With PBE, we obtain for hafnia [P4<sub>2</sub>/nmc] a direction-averaged optical dielectric constant of 5.024. In the lab, HfO2 (phase not stated) shows an electronic permittivity of 4 (from refractive index squared).
With LDA, we obtain for Ca<sub>2</sub>AsCl [P3m1] (ε<sub>biax</sub> = +3% in the (0001) plane, all other strains zero) a direction-averaged optical dielectric constant of 5.133.
Calculations on Al4TeSe2S [P3m1] with PBE+D3(BJ) (remark: doubtful) yield a direction-averaged optical dielectric constant of 7.141.
With PBEsol, we obtain for beryllium oxide [F-43m] a direction-averaged optical dielectric constant of 3.134, a long-wavelength refractive index n<sub>∞</sub> averaged over polarisation directions of 1.770 and a birefringence n<sub>∥</sub> − n<sub>⊥</sub> relative to the optic axis of 0.000. When BeO (P63mc) is measured, the electronic permittivity is 2.95 (square of refractive index). When BeO (bromellite, P63mc) is measured, the size of the birefringence is 0.015 (at 589 nm). When BeO (hexagonal, P63mc) is measured, the refractive index is 1.719 (293 K).
Calculations on Cd<sub>3</sub>F<sub>2</sub>Br<sub>4</sub> [I4/mmm] with r2SCAN yield a direction-averaged optical dielectric constant of 3.044.
With PBE, we obtain for 2H-SiC [P63mc] (-2.25% uniaxial strain along [11-20]) a direction-averaged optical dielectric constant of 7.000 and a long-wavelength refractive index n<sub>∞</sub> averaged over polarisation directions of 2.646. Experimentally, unstrained SiC (2H, P63mc) has a refractive index of 2.6686 (at 500 nm). Experimentally, unstrained SiC (P63mc) has an electronic permittivity of 6.51 (in the basal plane, long-wavelength limit of Cauchy fit to measured indices).
With PBEsol, we obtain for HfSnO<sub>4</sub> [Pmma] a direction-averaged optical dielectric constant of 3.038, a long-wavelength refractive index n<sub>∞</sub> averaged over polarisation directions of 1.743 and a lowest ω<sub>opt</sub>(Γ) (< 0 if imaginary) of 14.82 cm⁻¹.
With PBE, we obtain for GeSiO4 [Cmmm] (on the lattice of SnSiO4) (remark: doubtful) a direction-averaged optical dielectric constant of 4.881.
Calculations on ordered Al<sub>0.5</sub>In<sub>0.5</sub>N [R-3m] with PBEsol yield a direction-averaged optical dielectric constant of 7.213.
Calculations on ordered MoSe<sub>1.5</sub>Te<sub>0.5</sub> [P3m1] (+1.5% strain along the [0001] axis, no transverse cell relaxation) with PBE+D3(BJ) (remark: doubtful) yield a direction-averaged optical dielectric constant of 15.18 and a long-wavelength refractive index n<sub>∞</sub> averaged over polarisation directions of 3.896.
Calculations on Al2PAs [F-43m] with r2SCAN yield a direction-averaged optical dielectric constant of 7.746.
Calculations on titanium orthosilicate [Cmmm] (+2.4% axial strain in the [100] direction) with PBE (remark: doubtful) yield a direction-averaged optical dielectric constant of 5.782.
Calculations on wurtzite GaN [P63mc] with PBE+D3(BJ) yield a direction-averaged optical dielectric constant of 5.767 and a long-wavelength refractive index n<sub>∞</sub> averaged over polarisation directions of 2.401. As measured, it has an electronic permittivity of 5.35 and a refractive index of 2.4 (wurtzite, at 555 nm, 300 K).
With PBEsol, we obtain for Cd3Zn3S5Se [P3m1] (remark: doubtful) a direction-averaged optical dielectric constant of 6.489 and a long-wavelength refractive index n<sub>∞</sub> averaged over polarisation directions of 2.547.
Calculations on HfPbO<sub>4</sub> [P-4m2] with PBE (remark: doubtful) yield a direction-averaged optical dielectric constant of 7.552.
With PBE, we obtain for Mg2ZnO3 [P-3m1] (-1.6% biaxial strain in the (0001) plane) a direction-averaged optical dielectric constant of 3.686, a long-wavelength refractive index n<sub>∞</sub> averaged over polarisation directions of 1.920 and a birefringence n<sub>∥</sub> − n<sub>⊥</sub> relative to the optic axis of -0.003.
With PBE+D3, we obtain for rutile magnesium fluoride (+0.8% (001) biaxial strain) a direction-averaged optical dielectric constant of 2.001. As measured, unstrained MgF2 (rutile, P42/mnm) has an electronic permittivity of 1.9.
With PBEsol, we obtain for CuAu-ordered GaP<sub>0.5</sub>As<sub>0.5</sub> (remark: doubtful) a direction-averaged optical dielectric constant of 12.23 and a long-wavelength refractive index n<sub>∞</sub> averaged over polarisation directions of 3.497.
Calculations on thallium(I) bromide [F-43m] with PBE yield a direction-averaged optical dielectric constant of 3.114, a long-wavelength refractive index n<sub>∞</sub> averaged over polarisation directions of 1.765 and a birefringence n<sub>∥</sub> − n<sub>⊥</sub> relative to the optic axis of 0.000. When TlBr (CsCl type, Pm-3m) is measured, the electronic permittivity is 5.41. When TlBr (Pm-3m) is measured, the refractive index is 2.35 (at 750 nm).
With PBEsol, we obtain for ordered AlP<sub>0.25</sub>As<sub>0.5</sub>Sb<sub>0.25</sub> [Pmm2] (ε<sub>biax</sub> = +3% in the (001) plane, all other strains zero) (remark: doubtful) a direction-averaged optical dielectric constant of 10.59 and a long-wavelength refractive index n<sub>∞</sub> averaged over polarisation directions of 3.253.
Calculations on I-gold(I) bromide (+1% (110) biaxial strain) with PBE+D3(BJ) yield a direction-averaged optical dielectric constant of 5.624.
Calculations on CdZn3S3Se [R3m] (+2% biaxial strain in the (0001) plane) with PBEsol (remark: doubtful) yield a direction-averaged optical dielectric constant of 6.579 and a long-wavelength refractive index n<sub>∞</sub> averaged over polarisation directions of 2.565.
With PBE, we obtain for zinc-blende cadmium sulphide (-1.5% (001) biaxial strain) (remark: doubtful) a direction-averaged optical dielectric constant of 6.245 and a long-wavelength refractive index n<sub>∞</sub> averaged over polarisation directions of 2.499. Measurements on unstrained CdS (hawleyite, F-43m) find a refractive index of 2.5 (at 589 nm). Measurements on unstrained CdS (zincblende, F-43m) find an electronic permittivity of 5.27.
Calculations on Al<sub>3</sub>As<sub>2</sub>Sb [Imm2] (+1% (001) biaxial strain) with PBEsol (remark: doubtful) yield a direction-averaged optical dielectric constant of 10.68.
With PBEsol, we obtain for double perovskite cesium silver antimony chloride a direction-averaged optical dielectric constant of 4.465, a long-wavelength refractive index n<sub>∞</sub> averaged over polarisation directions of 2.113 and a birefringence n<sub>∥</sub> − n<sub>⊥</sub> relative to the optic axis of 0.000.
Calculations on Sc<sub>2</sub>YInN<sub>4</sub> [Pmm2] with PBEsol (remark: doubtful) yield a direction-averaged optical dielectric constant of 10.81 and a long-wavelength refractive index n<sub>∞</sub> averaged over polarisation directions of 3.288.
With LDA, we obtain for α-CsCl [Pm-3m] (at 1.5 GPa) a direction-averaged optical dielectric constant of 3.290, a long-wavelength refractive index n<sub>∞</sub> averaged over polarisation directions of 1.814 and a birefringence n<sub>∥</sub> − n<sub>⊥</sub> relative to the optic axis of 0.000. When CsCl (Pm-3m) at ambient pressure is measured, the electronic permittivity is 2.62 (optical frequencies) and the refractive index is 1.712 (at 300 nm).
With PBE+D3(BJ), we obtain for rutile-type calcium bromide a direction-averaged optical dielectric constant of 3.182, a long-wavelength refractive index n<sub>∞</sub> averaged over polarisation directions of 1.784 and a birefringence n<sub>∥</sub> − n<sub>⊥</sub> relative to the optic axis of 0.027.
Calculations on TiSiC<sub>2</sub> [Ima2] with PBEsol (remark: doubtful) yield a direction-averaged optical dielectric constant of 13.00.
Calculations on ScInO3 [Cm] with r2SCAN+D3(BJ) yield a direction-averaged optical dielectric constant of 4.285 and a long-wavelength refractive index n<sub>∞</sub> averaged over polarisation directions of 2.070.
With PBEsol, we obtain for ordered Mg<sub>0.25</sub>Cd<sub>0.25</sub>Zn<sub>0.5</sub>Te [Cm] (remark: doubtful) a direction-averaged optical dielectric constant of 7.907 and a long-wavelength refractive index n<sub>∞</sub> averaged over polarisation directions of 2.812.
With PBE, we obtain for Ca<sub>3</sub>ZnO<sub>4</sub> [Pm-3m] (remark: doubtful) a direction-averaged optical dielectric constant of 5.003 and a long-wavelength refractive index n<sub>∞</sub> averaged over polarisation directions of 2.237.